DFT results

Q: What does PBEsol give for a nanosheet of MoSeTe (uniaxial strain of +3% parallel to the shortest primitive vector) (remark: doubtful)?
A: The EA is 3.6 eV.

Task: estimate the vdW-DF-C09 result for the magnesium cadmium telluride MgCdTe2 (P3m1) (remark: without LO-TO splitting).
Answer: highest optical phonon frequency at Γ 255 cm^-1

Task: estimate the MACE-MPA-0 (machine-learned potential) result for Mg2SnSiN4 (Pc).
Answer: atomic volume 13 Å³ per atom

Q: What does WC give for the hafnium carbide Hf8C5 (R-3m)?
A: The calculated energy band gap is 0.0 eV.

Q: What does PBE give for the platinum palladium nickel silicide PtPd2NiSi4 (Pm) (+1.5% equibiaxial strain in (001))?
A: The a-axis lattice constant is 5.602 angstrom, the length of lattice vector b is 3.556 angstrom, the c-axis length is 5.889 angstrom, the density is 8.197 g/cm^3, the average nearest-neighbor distance is 2.399 angstrom and the shortest center-to-vertex distance in the Ni coordination polyhedron is 2.364 angstrom.

Q: What does PBE give for Ti2MnFe (P4/mmm) (+2.25% biaxial strain in the (001) plane)?
A: The net magnetization is 0.1 μB per atom.

Task: estimate the r2SCAN+rVV10 result for the tungsten chromium boride WCrB8 (C2/m) (+2.4% equibiaxial strain in (010)).
Answer: calculated energy band gap 0.0 eV

Q: What does r2SCAN give for AlCuSSe (R3m) (-2.25% equibiaxial strain in (11-20))?
A: The minimum optical phonon frequency ω_min at the Γ point (imaginary modes negative) is 56.34 cm^-1.

As measured, Ba (Im-3m) has a volume of 62.50 Å³/atom (5 K, diffraction).
Q: What does PBEsol give for Ba (barium) (I4/mmm)?
A: The atomic volume is 59 Å³ per atom.

Q: What does LDA give for Nb2Si3C3Sn2 (R3m)?
A: The ΔEf is 0.4 eV atom⁻¹.

Task: estimate the PBE result for SnGeSc4Te8 (C222) (+2% equibiaxial strain in (001)).
Answer: calculated lowest direct bandgap 0.251 eV

Task: estimate the PBE result for LiInTe2 (lithium indium telluride) (R3m).
Answer: ΔEf -0.6 eV atom⁻¹